crystal; symmetry; system; method; remark; result; observed
Nb2C; Pnma; -; PBEsol; -; electronic density of states near the Fermi level (within about 0.4 eV) 0.448 states/eV per atom; -
MgZnO2; -; (110) film, about 8 Å thick ({100} on the underlying cubic axes); HSE06@PBE; -; conduction band minimum below the vacuum level 2.9 eV; -
PdPtSTe; R3m; substitutional P on the S site (P_S), 1 out of 7; rev-vdW-DF2; -; electronic density of states near the Fermi level (within about 0.4 eV) 0.483 states/eV per atom; -
Fe2O3; R-3c; (0001) surface, 8.8 Å film; PBE; doubtful: it includes the strain energy of another functional's geometry; E_surf 1.1 J/m²; Fe2O3 (haematite, R-3c): mean surface energy = 1.357 J/m² (surface free energy in vacuo)
Al2GaPAs2; P1; -; PBEsol; doubtful; CBM effective mass 0.33 m_0; -
(010)-oriented Ga5P4As surface; Cm; 7.9-Å-thick slab; WC; -; computed energy band gap 1.2 eV; bulk Ga5P4As (alloy, F-43m): band gap = 2.2 eV (300 K)
α-Ta2C; -; neutral C vacancy (V_C), in-plane strain: -1.5% biaxial, plane: (0001), cell size: 27 atoms, μ_C at the C-rich limit; PBE; doubtful: it includes the strain energy of another functional's geometry; defect formation enthalpy ΔHf 3.0 eV; -
AlIn2GaAs3P; Cm; -; r2SCAN; -; energy relative to the composition-weighted average of AlIn2GaAs4 and AlIn2GaP4 in their P-42m forms 4.780 meV atom⁻¹; -
BC2N; Pmm2; substitutional S on the B site (S_B), 1 out of 8; PBEsol; -; "cell length a 2.561 angstrom; lattice parameter b 2.576 angstrom; c 3.751 angstrom; average bond length at the dopant site (4 nearest neighbors) 1.882 angstrom; relative variation of the volume per atom 5.989 %"; -
KNa5S6; Amm2; neutral Na vacancy (V_Na) (site 1 of 3), 36-atom supercell, referenced to the pure elements; LDA; doubtful; defect formation enthalpy ΔHf 2.5 eV; -
(001)-oriented Ta2Mo surface; Fmmm; 6.8-Å-thick slab; PBE; -; "average nearest-neighbour interatomic distance 2.706 angstrom; slab thickness between the outermost nuclei 4.333 angstrom; closest atom–atom distance 2.706 angstrom"; -
Ga4As3P; P-43m; -; PBE+D3(BJ); -; mean atomic volume 23 Å³ per atom; -